When LaRu2Al2B (P4/mmm) is measured, the volume is 16.73 Å³/atom (295 K, diffraction). According to DFT (r2SCAN), LaRu₂Al₂B [P4/mmm] has a cell volume per atom of 16.8 Å³ per atom. In experiments on Sr3PbO (Pm-3m), the volume is 27.32 Å³/atom (diffraction). According to HISS+SOC, antiperovskite Sr₃PbO [Pm3̄m] has a cell volume per atom of 27.1 Å³ per atom. According to rSCAN, TiBiSe2 [P-6m2] has a cell volume per atom of 24.7 Å³ per atom. In experiments on Na2ZrF6 (P21/c), the volume is 13.34 Å³/atom (diffraction). According to r2SCAN+D3(BJ), Na₂ZrF₆ [P3̄1m] has a cell volume per atom of 13.6 Å³ per atom. According to DFT (r2SCAN), Y₆CN₂O₃ [C2/m] has a cell volume per atom of 14.5 Å³ per atom. According to WC, AgAl₅ [Pmmm] has a cell volume per atom of 16.3 Å³ per atom. At the HSE06+D3(BJ) level, TiZrS₃Se [Cm] shows a cell volume per atom of 20.3 Å³ per atom. According to HSEsol, AlInGa4P2As4 [C222] has a cell volume per atom of 22.3 Å³ per atom. According to PBEsol+D3(BJ), Mg₂HgZn₂Te₅ [R3m] (at 0.5 GPa) has a cell volume per atom of 29.9 Å³ per atom. At the hybrid DFT (HSE06) level, LaRhGa₃ [I4mm] shows a cell volume per atom of 19.9 Å³ per atom. In experiments on unstrained AlN (P63mc), the volume is 10.43 Å³/atom (diffraction). At the DFT (r2SCAN) level, B1 AlN (-0.8% uniaxial strain along [111]) shows a cell volume per atom of 8.1 Å³ per atom. At the DFT (LDA) level, AsS₂ [C2/m] shows a cell volume per atom of 21.0 Å³ per atom. At the HSE12s level, MoGeO₂ [R3̄m] (-3% uniaxial strain along [11-20]) shows a cell volume per atom of 11.2 Å³ per atom. According to DFT (PBEsol), NaLiAl₂Te₄ [I4̄] has a cell volume per atom of 31.7 Å³ per atom. According to DFT (r2SCAN), Ti₄FeCd [P4/mmm] has a cell volume per atom of 16.1 Å³ per atom. In the lab, NbO2 (I41/a) shows a volume of 11.72 Å³/atom (diffraction). According to SCAN, NbO₂ [Pa3̄] has a cell volume per atom of 10.7 Å³ per atom. At the DFT (r2SCAN) level, Ir5Al4Ge [P4/mmm] shows a cell volume per atom of 13.7 Å³ per atom. When TeO3 (R-3c) is measured, the volume is 11.27 Å³/atom (diffraction). At the DFT (PBEsol) level, TeO₃ [P6₃22] shows a cell volume per atom of 11.2 Å³ per atom. At the DFT (r2SCAN) level, ZnIr2Sn2 [P-3m1] shows a cell volume per atom of 18.1 Å³ per atom. At the BEEF-vdW level, Sc₃AgZn₃Si₂ [P6̄2m] shows a cell volume per atom of 17.4 Å³ per atom. At the HSE06+D3(BJ) level, Ga7AlS8 [P3m1] shows a cell volume per atom of 20.8 Å³ per atom. At the DFT (PBEsol) level, SrAuSi₂P₃ [P2₁/m] shows a cell volume per atom of 21.4 Å³ per atom. At the PET-OMat-S+D3(BJ) (machine-learned potential) level, LuAgS₂ [C2] shows a cell volume per atom of 20.6 Å³ per atom. According to DFT (r2SCAN), WMoN [P2/m] has a cell volume per atom of 12.0 Å³ per atom.